Simulation summary

We ran DFT-HSE06 on CaGe2O5 (P-1) (-2.25% biaxial strain in the (001) plane, other dimensions held) and found that its theoretical smallest direct gap is 5.059 eV, its energy relative to the unstrained cell is 13.72 meV/atom and its mean in-plane stress, positive in tension is -8.453 GPa.
When tetragonal Nb8 Ti1 (I4/mmm) (-1.2% biaxial strain in the (100) plane) is calculated with DFT-HSE06, the theoretical band gap is 0.00 eV.
We ran DFT-PBEsol on trigonal Cd1 Pb5 Se3 Te3 (P3m1) (-3% biaxial strain in the (11-20) plane) (remark: doubtful: the gap is so narrow that the bands may be inverted) and found that its hole mass (harmonic mean over directions) is 0.153 m_e.
When In3NP2 (P3m1) (-1.6% biaxial strain in the (0001) plane) is calculated with SevenNet-l3i5 (machine-learned potential), the energy relative to the unstrained cell is 4.648 meV/atom and the mean in-plane stress, positive in tension is -2.125 GPa.
We ran DFT (LDA) on HfMnCoPt (Pmmm) and found that its density of states within about 0.2 eV of the Fermi level is 0.892 states/eV per atom, its mean Fermi velocity is 3.135 10⁵ m/s, its spin polarisation near the Fermi level is -31.93 %, its shear modulus (Hill average) is 79.08 GPa, its Young's modulus (Hill average) is 207.0 GPa and its largest spin moment on one atom is 2.833 μB.
When orthorhombic C2 N3 Ti5 (Immm) (-1.5% biaxial strain in the (001) plane) is calculated with DFT-PBEsol, the volume is 9.3 Å³ per atom.
When Zn2SbTi3O8 (R-3m) is calculated with DFT-r2SCAN, the lattice constant a is 5.858 Å, the lattice constant c is 16.25 Å, the density is 5.407 g/cm³, the mean distance to the nearest neighbour is 2.029 Å, the shortest distance from Sb to its first shell of neighbours is 2.243 Å and the longest distance from Sb to its first shell of neighbours is 2.243 Å.
We ran DFT-r2SCAN on rhombohedral Cu2 Ni1 Sn1 (R3m) (at 5 GPa) and found that its volume is 13.1 Å³ per atom. As measured, Cu2 Ni1 Sn1 (Fm-3m) at ambient pressure has a volume of 13.26 Å³/atom (diffraction).
When monoclinic Se4 Sn1 Zr1 (P2/m) is calculated with vdW-DF, the density of states within about 0.2 eV of the Fermi level is 0.244 states/eV per atom.
We ran PBEsol+DMFT on tetragonal Al6 Ba1 Mn1 (P4/mmm) and found that its largest lasting moment of a d shell in the paramagnet is 2.591 μB and its largest instantaneous moment of a d shell is 2.907 μB.
We ran PET-OMat-S (machine-learned potential) on rhombohedral O7 S1 Sn4 (R3) and found that its volume is 12.6 Å³ per atom.
We ran DFT-HSE06 on tetragonal Ca1 Cu1 Ru1 Si2 (I-4m2) (-1.5% biaxial strain in the (001) plane) and found that its density of states within about 0.2 eV of the Fermi level is 0.445 states/eV per atom.
When TiIrCoCu (F-43m) is calculated with RPA@PBEsol (remark: doubtful: it includes the strain energy of another functional's geometry), the formation energy is -0.27 eV per atom.
When orthorhombic Fe3 Pd1 (Pmmn) is calculated with DFT-PBEsol, the lowest optical phonon at the zone centre (negative if imaginary) is 48.12 cm⁻¹.
We ran DFT-HSE06 on W5MoN6 (P3m1) and found that its formation energy is 0.04 eV per atom.
We ran DFT-r2SCAN on Tl3AgH4 (Imm2) and found that its volume is 17.8 Å³ per atom.
When tetragonal Cu2 In12 La1 Sr1 (I4/mmm) is calculated with PET-OMAD-S (machine-learned potential), the bulk modulus is 49 GPa.
We ran DFT-PBEsol on Sm-type Li (remark: doubtful: the result may have an error that comes from the set-up or the analysis) and found that its shear modulus (Hill average) is 4.59 GPa and its Young's modulus (Hill average) is 12.38 GPa. In the lab, Li (Im-3m) shows a Young's modulus of 11.8 GPa. In the lab, Li (phase not stated) shows a shear modulus of 4.2 GPa (83 K, low reliability).
We ran DFT-HSE06 on monoclinic Ge2 S3 Sn4 Te3 (P2/m) (at 4.5 GPa) and found that its theoretical band gap is 0.00 eV.
We ran PET-MAD-S 1.6+D3(BJ) (machine-learned potential) on rhombohedral I6 K2 Te1 (R-3) (remark: without LO-TO splitting) and found that its highest zone-center phonon is 162 cm⁻¹.
We ran EAM (force field) on Fe4Co (C2/m) and found that its volume is 11.6 Å³ per atom.
We ran r2SCAN+D3(BJ) on orthorhombic ordered ZrS0.5Se1.5 (Pmm2) and found that its volume is 24.9 Å³ per atom.
We ran WC on Mo3CrAl2C2 (P3m1) and found that its density of states within about 0.2 eV of the Fermi level is 0.663 states/eV per atom.
We ran MACE-MPA-0 (machine-learned potential) on tetragonal Ca1 Se2 Zn1 (I-42d) (remark: doubtful: it relaxed to a cell whose proportions differ from the given one's by over 8%; without LO-TO splitting) and found that its highest zone-center phonon is 214 cm⁻¹.
When monoclinic Nb1 Se4 V1 (Pm) (on the lattice of NbMoSe4) is calculated with r2SCAN+D3(BJ), the bulk modulus is 49 GPa.
We ran PET-OMat-S (machine-learned potential) on orthorhombic Pb1 Sn1 Te3 Zn1 (Imm2) and found that its lowest optical phonon at the zone centre (negative if imaginary) is -91.83 cm⁻¹.
When cubic ordered CdTe0.75Se0.25 (P-43m) (+0.8% biaxial strain in the (001) plane) is calculated with DFT-r2SCAN, the density is 5.605 g/cm³, the mean distance to the nearest neighbour is 2.750 Å, the shortest distance from Se to its first shell of neighbours is 2.700 Å, the longest distance from Se to its first shell of neighbours is 2.700 Å and the strain normal to the (001) plane is -1.111 %.
We ran DFT-r2SCAN on tetragonal Co3 Ni1 Si4 Zr4 (I-42m) (+1.5% biaxial strain in the (001) plane) and found that its theoretical band gap is 0.00 eV.
We ran DFT-PBEsol on pyrite PtN2 (+0.8% biaxial strain in the (001) plane) and found that its energy relative to the unstrained cell is 2.778 meV/atom and its mean in-plane stress, positive in tension is 6.588 GPa.
We ran rSCAN on rhombohedral C2 Ge5 Si4 Sn3 (R3m) (remark: doubtful: it includes the strain energy of another functional's geometry) and found that its formation energy is 0.41 eV per atom.
We ran DFT-PBEsol on monoclinic Bi2 O5 (C2/c) and found that its density of states within about 0.4 eV of the Fermi level is 0.550 states/eV per atom.
When tetragonal Br6 K2 Ti1 (I4/m) is calculated with DFT-HSE06, the theoretical band gap is 2.82 eV.